Computed values

Q: What does HISS give for a neutral copper-on-gallium antisite (5-fold site) in La$_2$Cu$_4$Ga$_3$Sn [P-4m2, tetragonal] (simulation box of 30 atoms)?
A: The density of states within about 0.4 eV of the Fermi energy is 0.408 states/eV per atom.

Task: estimate the DFT-PBEsol result for SrRhAs(001) [P2$_1$3, cubic] (film 13.0 angstroms in thickness).
Answer: density of states within about 0.2 eV of the Fermi energy 0.505 states/eV per atom

Task: estimate the SevenNet-l3i5 (machine-learned potential) result for V$_4$Mo$_5$ [C2/m, monoclinic].
Answer: bulk modulus B 239 GPa

Task: estimate the DFT (LDA) result for Li$_2$CdTl(110) [F-43m, cubic] (film 4.8 angstroms in thickness) (remark: doubtful: it includes the strain energy of another functional's geometry).
Answer: γ$_{surf}$ 0.78 J m⁻²

Q: What does DFT-PBEsol give for a (100) film of Ag8Cu (about 9 Å thick ({731} on the underlying cubic axes))?
A: The density of states within about 0.2 eV of the Fermi energy is 0.271 states/eV per atom.

Q: What does SCAN+rVV10 give for a neutral nitrogen-site vacancy in Mg$_6$In$_2$N [P4/mmm, tetragonal] (36-atom host supercell, chemical potentials taken from the elemental phases) (remark: doubtful: it includes the strain energy of another functional's geometry)?
A: The defect formation energy is 2.10 eV.

Q: What does vdW-DF3-opt2 give for NbAuSe$_2$(11-20) [P6$_3$/mmc, hexagonal] (film 8.5 angstroms in thickness)?
A: The calculated band gap is 0.00 eV.

Task: estimate the DFT-HSE06 result for Si$_7$Ge$_2$Sn$_5$ [P1, triclinic].
Answer: calculated largest E$_g$ near the Fermi energy 0.344 eV and calculated energy gap between occupied and unoccupied states 0.344 eV

Q: What does r2SCAN+rVV10 give for HfZrTiTe$_3$Se$_3$ [Cm, monoclinic] (remark: doubtful: it includes the strain energy of another functional's geometry)?
A: The mixing enthalpy with respect to Cm HfZrTiTe$_6$ and Cm HfZrTiSe$_6$ is 1.405 meV atom⁻¹.

Task: estimate the GW (G0W0@HSE06) result for ordered In$_{0.25}$Ga$_{0.75}$P$_{0.25}$Sb$_{0.75}$ [Amm2, orthorhombic].
Answer: calculated largest E$_g$ near the Fermi energy 0.626 eV and calculated energy gap between occupied and unoccupied states 0.626 eV

Task: estimate the DFT-PBEsol result for In substituting for Zn in YZnGe [P63/mmc] (6.25% In).
Answer: density of states within about 0.4 eV of the Fermi energy 0.264 states/eV per atom

Task: estimate the mBJ result for tetragonal Mg$_2$TiO$_4$.
Answer: calculated largest E$_g$ near the Fermi energy 4.698 eV and calculated energy gap between occupied and unoccupied states 4.698 eV

Task: estimate the DFT-HSE06 result for ordered TaNiGe$_{0.5}$Si$_{0.5}$(010) [Pmc2$_1$, orthorhombic] (film 21.2 angstroms in thickness).
Answer: calculated band gap 0.00 eV

Task: estimate the DFT-HSE06 result for substitutional zinc on the aluminum site (12-fold site) in Ir$_5$Al$_6$ [C2/m, monoclinic] (1/18 substitution).
Answer: density of states within about 0.4 eV of the Fermi energy 0.188 states/eV per atom

Q: What does DFT-HSE06 give for Cs$_2$ThCl$_6$ [Fm-3m, cubic]?
A: The average volume per atom is 37.3 A^3/atom.
When Cs2ThCl6 (P-3m1) is measured, the volume is 33.68 Å³/atom (diffraction).

Q: What does r2SCAN+D3(BJ)-ATM+SOC give for an atomically thin sheet of ordered InSe$_{0.5}$S$_{0.5}$ [P6$_3$mc, hexagonal] (2 layers thick)?
A: The calculated band gap is 1.65 eV.

Task: estimate the DFT-HSE06 result for a neutral selenium-on-sulfur antisite (site 2 of 4) in ordered ZnS$_{0.5}$Se$_{0.25}$Te$_{0.25}$ [P3m1, trigonal] (simulation box of 48 atoms).
Answer: calculated largest E$_g$ near the Fermi energy 1.282 eV and calculated energy gap between occupied and unoccupied states 1.282 eV

Q: What does DFT (LDA) give for BaScAuS$_3$(010) [P2$_1$/m, monoclinic] (film 5.9 angstroms in thickness)?
A: The EA is 3.78 eV.

Task: estimate the PET-OMAD-S (machine-learned potential) result for a neutral platinum-site vacancy (site 2 of 3) in Ba$_2$Pt$_5$Ga$_4$ [Fmmm, orthorhombic] (33-atom host supercell, chemical potentials taken from the elemental phases).
Answer: defect formation energy 1.48 eV

Task: estimate the DFT-r2SCAN result for SbP$_5$(001) [P2$_1$/m, monoclinic] (film 5.4 angstroms in thickness).
Answer: γ$_{surf}$ 0.33 J m⁻²

Q: What does r2SCAN+D3(BJ) give for the neutral lithium interstitial in In$_3$Al$_3$P$_5$Sb [Cm, monoclinic] (36-atom host supercell, chemical potentials taken from the elemental phases) (remark: doubtful)?
A: The defect formation energy is 0.30 eV.

Task: estimate the BLYP result for substitutional iodine on the selenium site (next to 4 Cd) in ordered Cd$_{0.75}$Zn$_{0.25}$S$_{0.5}$Se$_{0.5}$ [P3m1, trigonal] (1/8 substitution).
Answer: calculated largest E$_g$ near the Fermi energy 0.689 eV and calculated energy gap between occupied and unoccupied states 0.000 eV

Task: estimate the DFT-r2SCAN result for substitutional carbon on the nitrogen site (next to 1 Hf and 5 Zr) in Hf$_2$Zr$_3$NbN$_6$ [P4mm, tetragonal] (with 8.33% carbon).
Answer: unit-cell parameter a 3.211 Å, c 13.68 Å, avg. dopant–NN distance (6 neighbors) 2.264 Å and change in cell volume per atom 0.726 %

Q: What does DFT-HSE06 give for a neutral C-on-Si antisite (site 5 of 7) in Sn2Si7C [R3m] (40-atom cell)?
A: The density of states within about 0.4 eV of the Fermi energy is 0.073 states/eV per atom.

Task: estimate the PBEsol+DMFT result for Ba3Ni2O6 [I4/mmm].
Answer: largest persistent d-electron local moment in the paramagnet 0.921 μ_B and maximum equal-time d-shell moment 1.472 μ_B

Q: What does PET-MAD-S 1.6+D3(BJ) (machine-learned potential) give for CaYIr(110) [F-43m, cubic] (film 16.6 angstroms in thickness)?
A: The γ$_{surf}$ is 1.10 J m⁻².

Q: What does HISS give for Nb$_2$W$_2$Mo(010) [Fmm2, orthorhombic] (film 6.8 angstroms in thickness)?
A: The density of states within about 0.2 eV of the Fermi energy is 0.727 states/eV per atom.

Q: What does r2SCAN+SOC give for Si substituting for Ga in In2Ga2AlSb5 [I-4m2] (1 in 6) (remark: doubtful: it includes the strain energy of another functional's geometry)?
A: The energy of substitution is 1.57 eV.

Q: What does DFT (LDA) give for SrSiO$_3$(010) [Pna2$_1$, orthorhombic] (film 22.5 angstroms in thickness)?
A: The IP is 5.39 eV.

Task: estimate the DFT-HSE06 result for Sr$_2$In$_7$Ge [P-4m2, tetragonal].
Answer: density of states within about 0.4 eV of the Fermi energy 0.275 states/eV per atom

Task: estimate the BEEF-vdW result for the (11-20) surface of SrCaAu2Zn2 [P-3m1] (4.5 Å film).
Answer: vacuum work function 3.37 eV

Q: What does r2SCAN+SOC give for a neutral lanthanum-on-tantalum antisite in LaTa$_2$Ir$_2$ [I4/mmm, tetragonal] (25-atom host supercell, chemical potentials taken from the elemental phases) (remark: doubtful: it includes the strain energy of another functional's geometry)?
A: The defect formation energy is 1.24 eV.